DFT results

Calculations on InGa5P6 in Cm (+3% biaxial strain in the (001) plane, other dimensions held) with PBE (remark: doubtful) yield a mean electronic relative permittivity of 11.77 and a long-wavelength refractive index (mean over directions) of 3.431. Calculations on PtSTe in No. 187 with LDA yield a density of states within about 0.2 eV of the Fermi level of 0.573 states/eV per atom. With HSE06, we obtain for MgHg3Ge2Se8 in C2 (+1.6% biaxial strain in the (001) plane, other dimensions held) a calculated band gap of 1.26 eV. With r²SCAN, we obtain for Sn2Si4C5Ge in P3m1 a density of states within about 0.4 eV of the Fermi level of 0.146 states/eV per atom. Calculations on MnFe$_{2}$Ni$_{9}$ in No. 123 (biaxial ε$_{∥}$ = -0.5%, (001) plane) with PBE yield a magnetic moment of 1.19 μB per atom. Calculations on Cu2HgSnO4 (copper mercury tin oxide) in I-42m, tetragonal with SevenNet-0 (machine-learned potential) (remark: without LO-TO splitting) yield a highest zone-center phonon of 491 cm⁻¹. Calculations on Ta in No. 229 with PBEsol yield a density of states within about 0.2 eV of the Fermi level of 1.306 states/eV per atom, a mean Fermi velocity of 6.127 10⁵ m/s, a shear modulus (Hill average) of 70.37 GPa, a Young's modulus (Hill average) of 189.8 GPa, an elastic constant C11 of 291.1 GPa and an elastic constant C12 of 168.5 GPa. Experiment gives it a shear modulus of 69.2 GPa (bcc), a Young's modulus of 186 GPa (body-centered cubic, 298 K), a C11 of 267 GPa (single crystal, 300 K) and a C12 of 158.16 GPa (bcc). With LDA, we obtain for AuCuO in No. 67 (at 1.5 GPa) a calculated smallest direct gap of 0.209 eV. With PBE, we obtain for Pt6FeNi7 in P4/mmm a density of 14.80 g/cm³, a mean distance to the nearest neighbour of 2.563 Å, a lattice constant a of 3.110 Å, a lattice constant c of 19.00 Å and a mean distance from the Pt site to its first shell of neighbours of 2.671 Å. With PBE, we obtain for Nb$_{2}$WTiO$_{8}$ in No. 6 ((001) plane strained biaxially by +1.6%, remaining dimensions unchanged) a density of states within about 0.4 eV of the Fermi level of 0.528 states/eV per atom and a mean in-plane stress, positive in tension of 7.454 GPa. With PW91, we obtain for ordered CdSe$_{0.5}$Te$_{0.5}$ in No. 166 (remark: doubtful: it includes the strain energy of another functional's geometry) a formation energy of -0.37 eV per atom. With r²SCAN+rVV10, we obtain for ordered Ga$_{0.75}$Al$_{0.25}$P in No. 160 (at 1.5 GPa) a hole mass (harmonic mean over directions) of 0.284 m_e. Calculations on Li$_{2}$MnF$_{5}$ in No. 15 (uniaxial [010] strain of +2%, laterally clamped) with TPSS (remark: not the ground state) yield a largest spin moment on one atom of 3.197 μB. With PBE+U, we obtain for TlAu2CrF6 in Fm-3m a volume of 17.1 Å³ per atom. Calculations on SnSi$_{2}$ in No. 119 with GW (G₀W₀@PBE) yield a calculated smallest direct gap of 0.751 eV. With PBEsol, we obtain for a sheet of Sb$_{3}$GaSe$_{2}$Te$_{4}$ a calculated smallest direct gap of 0.589 eV. With PBE, we obtain for Ca$_{3}$CdF$_{8}$ in No. 221 a calculated band gap of 4.92 eV. Calculations on Cd$_{3}$ZnPbSeTe$_{4}$ in No. 21 with PET-OMat-S (machine-learned potential) yield a lowest optical phonon at the zone centre (negative if imaginary) of 18.29 cm⁻¹. Calculations on Zr$_{2}$TaNbN$_{4}$ in No. 187 with PBE yield a volume of 11.4 Å³ per atom. With MACE-MPA-0 (machine-learned potential), we obtain for In2GaAlO6 in R3 a volume of 11.2 Å³ per atom. With PBEsol, we obtain for PdIr$_{3}$SiGe$_{3}$ in No. 6 a mean distance from the Ir site to its 10 nearest neighbours of 2.683 Å. Calculations on TiSn3S8 in R-3m (+0.75% biaxial strain in the (0001) plane) with GLLB-SC yield a calculated smallest direct gap of 1.341 eV. Calculations on a sheet of GeSb$_{2}$SeTe$_{3}$ (uniaxially strained by +0.5% along a shortest lattice vector) with PBEsol yield an energy relative to the unstrained cell of 0.085 meV/atom and a uniaxial stress, positive in tension of 0.433 N/m. Calculations on α-Ti with GFN1-xTB (tight binding) yield a bulk modulus of 155 GPa. When Ti (P63/mmc) is measured, the bulk modulus is 105 GPa.